rhombohedral tin palladium germanide (Sn2Pd3Ge) in R-3m was studied in DFT-PBE, where its crystallographic density Dx equals 9.341 g/cm^3, its mean nearest-neighbor separation equals 2.695 Å, its lattice parameter a equals 5.716 Å, its lattice parameter c equals 11.86 Å and its average Sn-site bond length (16 nearest neighbors) equals 3.222 Å.

tetragonal strontium hafnium titanium oxide (Sr2HfTiO6) in P4/m (+1.5% equibiaxial strain in (001)) was studied in DFT-PBE, where its V/N equals 13.4 Å3/atom.

Within DFT-PBEsol, cubic barium calcium molybdenum oxide (Ba2CaMoO6) in Fm-3m is found to have a lattice parameter a of 8.344 Å, a crystallographic density Dx of 5.793 g/cm^3 and a mean nearest-neighbor separation of 2.158 Å. When Ba2CaMoO6 (Fm-3m) is measured, a = 8.38 Å (diffraction).

tetragonal barium calcium titanium oxide (BaCaTi2O6) in P4/mmm (in the unit cell of BaCaZr2O6) was studied in DFT (LDA), where its calculated Eg equals 1.41 eV.

Ba3CdV2O9 in P-3m1 was studied in SevenNet-0 (machine-learned potential), where its lowest zone-center optical phonon frequency (negative if imaginary) equals -248.7 1/cm.

wurtzite zinc(II) sulfide (under uniaxial strain of -1% in the [11-20] direction) was studied in DFT-PBEsol, where its lowest zone-center optical phonon frequency (negative if imaginary) equals 69.31 1/cm and its direction-averaged optical dielectric constant equals 5.995. In the lab, unstrained ZnS (phase not stated) shows an electronic permittivity of 5.13.

orthorhombic AlB3N4 in Imm2 (at 0.5 GPa) was studied in MACE-MPA-0+D3(BJ) (machine-learned potential), where its V/N equals 9.3 Å3/atom.

Within WC, hexagonal tungsten molybdenum nitride (WMo2N3) in P63/mmc (-0.8% equibiaxial strain in (0001)) is found to have a density of electronic states g(E) within roughly 0.4 eV on either side of the Fermi level of 0.455 states/eV per atom.